orthorhombic PrScO₃ was studied in HSE06+D3, where its total (electronic + ionic) dielectric constant equals 21. When PrScO3 (Pnma) is measured, the static permittivity is 29 (film, along b, microwave microscopy).
Within r²SCAN+D3, β-CdP2 (P43212) is found to have a total (electronic + ionic) dielectric constant of 11.
perovskite BaZrS3 (Pnma) was studied in PBE, where its total (electronic + ionic) dielectric constant equals 88. Experiment gives it a static permittivity of 80 (distorted perovskite (GdFeO3 type), single crystal, impedance spectroscopy).
orthorhombic HoFeO₃ (Pnma) was studied in revPBE+D3, where its total (electronic + ionic) dielectric constant equals 46.
GdScO3 (Pnma) was studied in LDA, where its total (electronic + ionic) dielectric constant equals 26. In experiments on it, the static permittivity is 21 (orthorhombic perovskite, single crystal, 298 K).
Within r²SCANh, zinc blende SiC is found to have a total (electronic + ionic) dielectric constant of 10. In the lab, SiC (F-43m) shows a static permittivity of 9.72 (cubic, 298 K, infrared).
Within BLYP, rhombohedral BiSbTeSe₂ (R3m) (remark: it relaxed far from the starting structure) is found to have a total (electronic + ionic) dielectric constant of 85. Experimentally, BiSbTeSe2 (alloy, R-3m) has a static permittivity of 200 (in the basal plane, Drude-Lorentz fit of far-infrared reflectivity).
rutile SnO₂ (P4₂/mnm) was studied in r2SCAN, where its total (electronic + ionic) dielectric constant equals 11. As measured, it has a static permittivity of 12.5.
Within r²SCAN+D3, zinc-blende CuCl (F-43m) is found to have a total (electronic + ionic) dielectric constant of 7. Experimentally, it has a static permittivity of 9.8 (298 K, at 1 kHz).
Within revPBE+D3, cubic Mg₂Si is found to have a total (electronic + ionic) dielectric constant of 20. When it is measured, the static permittivity is 20 (300 K, quoted from Madelung's handbook).
Within PBE+D3, corundum-type Mg₄Ta₂O₉ (P3̄c1) is found to have a total (electronic + ionic) dielectric constant of 12. Experimentally, Mg4Ta2O9 (P-3c1) has a static permittivity of 11.5 (powder, microwave dielectric measurement).
YVO4 (I41/amd) was studied in HSE06, where its total (electronic + ionic) dielectric constant equals 12. Experiment gives it a static permittivity of 9.9 (polycrystal, microwave dielectric measurement).
triclinic ZnMoO₄ (P1̄) was studied in revPBE, where its total (electronic + ionic) dielectric constant equals 10. In experiments on it, the static permittivity is 8.67 (ceramic, microwave frequency).
BIBO (BiB₃O₆) was studied in r2SCAN, where its total (electronic + ionic) dielectric constant equals 9. In the lab, BiB3O6 (C2) shows a static permittivity of 13.8 (α, single crystal, 298 K, component eps33, constant stress).
tetragonal Sr₂CuO₂Cl₂ (I4/mmm) was studied in r²SCAN+D3, with HSE06's ε∞, where its total (electronic + ionic) dielectric constant equals 9. Measurements on it find a static permittivity of 8.3 (quoted experimental value).
langasite-type Ca₃Ga₃TaSi₂O₁₄ was studied in r2SCAN, where its total (electronic + ionic) dielectric constant equals 24. In the lab, it shows a static permittivity of 21.62 (along c, 295 K, free).
Within r²SCANh, monoclinic BaTi₅O₁₁ (P2₁/c) is found to have a total (electronic + ionic) dielectric constant of 46. Experiment gives it a static permittivity of 42 (ceramic, microwave frequency, sintered at 1120 C).
cubic NaBa₄Sb₃O₁₂ (Im3̄m) was studied in r²SCAN+D4, where its total (electronic + ionic) dielectric constant equals 22. Experimentally, NaBa4Sb3O12 (Im-3m) has a static permittivity of 14.8 (cubic, at 1 MHz).
monoclinic CaV₂O₆ (C2/m) was studied in revPBE (remark: it relaxed far from the starting structure), where its total (electronic + ionic) dielectric constant equals 13. Measurements on it find a static permittivity of 10.2 (ceramic, microwave frequency).
orthorhombic BaHo₂ZnO₅ (Pnma) was studied in PBE, where its total (electronic + ionic) dielectric constant equals 23. In the lab, it shows a static permittivity of 17.2 (ceramic, at 9.8 GHz).
Within r²SCAN+D3, tetragonal Bi₂O₂Se (I4/mmm) is found to have a total (electronic + ionic) dielectric constant of 268. In the lab, it shows a static permittivity of 510 (in the basal plane, oscillator fit to far-infrared reflectivity).
orthorhombic CsPbBr₃ was studied in HSEsol, where its total (electronic + ionic) dielectric constant equals 21. Measurements on it find a static permittivity of 20.5 (MHz dielectric measurement).
wolframite-type MnWO₄ was studied in BLYP, where its total (electronic + ionic) dielectric constant equals 21. As measured, it has a static permittivity of 14.3 (298 K, component eps22, 5-500 kHz).
orthorhombic BaZnF₄ (Cmc2₁) was studied in r²SCAN+rVV10, where its total (electronic + ionic) dielectric constant equals 11.